crystal & space group & system & theory & remark & result & observed \\
\hline
tetragonal Co$_{4}$MoTi$_{5}$ & P4/mmm, No. 123 & -0.75% biaxial strain in the (110) plane & rMS-RPBEl & - & DOS within ~0.2 eV of E$_{F}$ 0.978 states/eV per atom & - \\
tetragonal As$_{2}$CsMg$_{4}$P & P4/mmm, No. 123 & - & PBEsol & - & θ$_{D}$^el 278.3 K & - \\
tetragonal CoGa$_{3}$La & I4mm, No. 107 & - & PBEsol+DMFT & - & largest persistent d-electron local moment in the paramagnet 0.328 μB; maximum instantaneous local moment of a d shell 1.439 μB; QP mass enhancement 1.315 & - \\
Hf2Co3Al & R-3m & - & PET-OMat-S (machine-learned potential) & - & atomic volume 14.1 Å³ per atom & - \\
HfZr2 & P-6m2 & - & AM05 & - & atomic volume 22.0 Å³ per atom & - \\
orthorhombic AgAl$_{4}$RhY$_{2}$ & Amm2, No. 38 & - & r2SCAN & - & DOS within ~0.2 eV of E$_{F}$ 0.434 states/eV per atom & - \\
orthorhombic ordered Mg$_{0.75}$Zn$_{0.25}$O & Pmm2, No. 25 & +3% biaxial strain in the (001) plane & rigid-ion Morse (force field) & - & atomic volume 11.4 Å³ per atom & - \\
monoclinic ordered Si$_{0.5}$Sn$_{0.25}$Ge$_{0.25}$ & Cc, No. 9 & - & HSE06 & - & calculated band gap 0.94 eV & - \\
orthorhombic ordered ZnS$_{0.2}$Te$_{0.8}$ & Imm2, No. 44 & - & PBEsol & - & atomic volume 26.0 Å³ per atom & - \\
V5Au & Cmmm & - & r2SCAN & - & atomic volume 13.8 Å³ per atom & - \\
tetragonal AsO$_{5}$V & P4/nmm, No. 129 & on the lattice of VPO5 & PET-OMat-S+D3(BJ) (machine-learned potential) & - & minimum optical phonon frequency ω$_{min}$ at the Γ point (imaginary modes negative) -89.96 cm⁻¹ & - \\
monoclinic O$_{4}$ScV & P2/c, No. 13 & at 3 GPa & HSE06 & - & calculated band gap 3.37 eV & O4ScV (I41/amd) at ambient pressure: optical gap 3.49 eV (77 K, lowest band of the luminescence excitation spectrum) \\
tetragonal ordered Ge$_{0.5}$Si$_{0.5}$MoSb & P-4m2, No. 115 & - & PBEsol+DMFT & - & largest persistent d-electron local moment in the paramagnet 0.284 μB; maximum instantaneous local moment of a d shell 1.763 μB; QP mass enhancement 1.197 & - \\
tetragonal MoNTa & P4/nmm, No. 129 & on the lattice of ZrTaN & r2SCAN & - & average nearest-neighbor distance ⟨d$_{NN}$⟩ 2.102 angstrom; average of the 5 shortest interatomic distances from the Mo site 2.340 angstrom & - \\
orthorhombic BrCaClH$_{4}$O$_{2}$ & Imm2, No. 44 & - & HSE06 & - & E$_{form}$ -1.54 eV per atom & - \\
rhombohedral CaN$_{2}$Zr & R-3m, No. 166 & at 8 GPa & r2SCAN & - & length of lattice vector a 3.270 angstrom; c lattice constant 16.57 angstrom; mass density 5.173 g/cm3; average nearest-neighbor distance ⟨d$_{NN}$⟩ 2.289 angstrom; shortest N nearest-neighbour distance 2.235 angstrom; longest N–X distance (X = first-shell neighbor) 2.452 angstrom & - \\
rhombohedral Ta$_{4}$Ti & R-3m, No. 166 & - & PBEsol & without LO-TO splitting & highest-frequency Γ mode without LO–TO splitting 192 cm⁻¹ & - \\
rhombohedral Al$_{3}$Nb$_{2}$Ni & R-3m, No. 166 & - & r2SCAN+rVV10 & - & DOS within ~0.2 eV of E$_{F}$ 0.561 states/eV per atom & - \\
KRb2Cu3P2 & R-3m & - & PBEsol & - & θ$_{D}$^el 176.5 K & - \\
Fe3Ge & Fm-3m & +1.2% uniaxial strain along [111] & PBEsol & - & total magnetic moment per atom 1.28 Bohr magnetons per atom & unstrained Fe3Ge (Fm-3m): saturation moment per atom 1.323 μB (saturation magnetisation) \\
orthorhombic C$_{4}$HfTaW$_{2}$ & Cmmm, No. 65 & - & PBEsol & - & bulk modulus B 341 GPa & - \\
AgIrZn2 & I-4m2 & on the lattice of MgIrZn2 & r2SCAN-L & - & DOS within ~0.2 eV of E$_{F}$ 0.418 states/eV per atom; ⟨v$_{F}$⟩ 6.291 10⁵ m/s & - \\
ZnGaSnBi2Sb & Imm2 & - & r2SCAN+SOC & doubtful & DOS within ~0.4 eV of E$_{F}$ 0.129 states/eV per atom & - \\
monoclinic ordered ZrPtSTe$_{2.5}$Se$_{0.5}$ & Cm, No. 8 & - & PBEsol & - & DOS within ~0.4 eV of E$_{F}$ 0.280 states/eV per atom & - \\